First-principles data

| Crystal | Space group | Case | Functional | Remark | Result | experimental value |
|---|---|---|---|---|---|---|
| Pt3Se4Te2 | P3m1 | +0.8% uniaxial strain along [11-20] | OFR2 | - | density of states within about 0.2 eV of the Fermi level 0.314 states/eV per atom | - |
| NaGaO2 | R-3m | +2% biaxial strain in the (0001) plane | r²SCAN | - | volume 10.5 Å³/atom | unstrained NaGaO2 (Pna21): volume = 13.12 Å³/atom (diffraction) |
| GaY | Cmcm | - | PBEsol | without LO-TO splitting | highest zone-center phonon 204 cm-1 | - |
| HfV4W | F-43m | - | HSE06 | - | calculated band gap 0.00 eV | - |
| AlZnBO4 | I-4 | 8 GPa | r²SCAN | without LO-TO splitting | highest zone-center phonon 976 cm-1 | - |
| ZrHfPb2O6 | R3 | - | r²SCAN | doubtful: two programs disagree under PBEsol | lattice constant c 19.81 Å | - |
| CsK2F3 | P-3m1 | - | PBEsol | doubtful | hole mass (harmonic mean over directions) 4.240 m_e | - |
| Sr2STe | P4/mmm | cell parameters taken from Ba2STe | DD-RSH-CAM | - | calculated band gap 3.58 eV | - |
| Ti3ZrSi4 | Cm | uniaxially strained by +1% along [100] | SG4 | - | density of states within about 0.2 eV of the Fermi level 0.376 states/eV per atom; energy relative to the unstrained cell 0.682 meV/atom; uniaxial stress, positive in tension 1.603 GPa | - |
| Ba2HFBr2 | P-4m2 | - | r²SCAN | - | formation energy -2.62 eV/atom | - |
| chalcopyrite CdGeAs2 | I-42d | +3% uniaxial deformation along [110], cell otherwise fixed | MACE-MPA-0+D3(BJ) (machine-learned potential) | - | energy relative to the unstrained cell 6.831 meV/atom; uniaxial stress, positive in tension 2.792 GPa | - |
| Mg2GeS4 | I-42m | - | MACE-MPA-0 (machine-learned potential) | - | shear modulus (Hill average) 13.28 GPa; Young's modulus (Hill average) 35.41 GPa; elastic constant C11 49.95 GPa; elastic constant C12 22.75 GPa; elastic constant C13 32.61 GPa; elastic constant C33 42.92 GPa | - |
| Mg2Cu3S4Te | R3m | +1.5% uniaxial strain along [0001] | r²SCAN | - | density of states within about 0.2 eV of the Fermi level 0.628 states/eV per atom; energy relative to the unstrained cell 1.232 meV/atom; uniaxial stress, positive in tension 1.352 GPa | - |
| AgPdO2 | Pmmm | - | PBEsol | - | resistivity at 300 K 34.1 μΩ cm | - |
| WVSb4 | Cm | - | AM05 | - | volume 21.0 Å³/atom | - |
| Sn2CdMgP2As2 | P1 | +3% uniaxial deformation along [100], cell otherwise fixed | HSEsol | - | lowest optical phonon at the zone centre (negative if imaginary) 64.73 cm⁻¹ | - |
| PbSnSSe | R3m | - | PET-OMAD-S (machine-learned potential) | - | volume 26.0 Å³/atom | - |
| alarsite (AlAsO4) | - | - | DD-r2SCANH | - | calculated smallest direct gap 8.905 eV | - |
| RhTa2Zr2 | I4/mmm | - | rev-vdW-DF2 | - | density of states within about 0.2 eV of the Fermi level 0.989 states/eV per atom | - |
| FeSi-type AlPt | - | uniaxially strained by +3.6% along [111] | PBEsol | without LO-TO splitting | highest zone-center phonon 342 cm-1 | - |
| Heusler TiCo2Al | Fm-3m | - | AM05+SOC | - | magnetic moment 0.21 μB/atom | saturation moment per atom = 0.177 μB (at 4.2 or 5 K) |
| Pt4MoW | P4/mmm | - | r²SCAN | - | calculated band gap 0.00 eV | - |
| H2GaCl5 | P1 | - | LDA | - | volume 19.5 Å³/atom | - |
| Mg2GeSe4 | Fd-3m | - | ωB97X | - | calculated smallest direct gap 4.303 eV | Mg2GeSe4 (orthorhombic, Pnma): band gap = 2.02 eV (single crystal) |
| SnSi7 | Amm2 | - | HISS | - | calculated band gap 0.95 eV | - |
| InBiSnS | R3m | - | r²SCAN | - | density 6.077 g/cm³; mean distance to the nearest neighbour 2.717 Å; lattice constant a 4.862 Å; lattice constant c 19.00 Å; mean distance from the Bi site to its 4 nearest neighbours 2.950 Å | - |
| Rb2PtO2 | Immm | - | r²SCAN | - | volume 18.2 Å³/atom | - |
| Sr2NF | Fd-3m | - | r²SCAN | - | lattice constant a 10.64 Å; density 4.588 g/cm³; mean distance to the nearest neighbour 2.617 Å; mean distance from Sr to its 6 nearest neighbours 2.664 Å | a = 10.765 Å (single crystal, single-crystal X-ray diffraction) |
| SrAs3 | C2/m | on the lattice of SrP3 | PBEsol | without LO-TO splitting | highest zone-center phonon 275 cm-1 | - |
| Hg2Cd4S4TeSe | P1 | - | Stillinger-Weber (force field) | - | lowest optical phonon at the zone centre (negative if imaginary) 63.59 cm⁻¹ | - |
| Al2Ca3As4 | C2/c | biaxially strained by +2.4% in the (010) plane, cell otherwise fixed | PET-MAD-S 1.6 (machine-learned potential) | - | lowest optical phonon at the zone centre (negative if imaginary) 57.11 cm⁻¹ | - |
| MgGeP2 | I-42d | 1.5 GPa | MACE-MPA-0 (machine-learned potential) | - | volume 21.9 Å³/atom | - |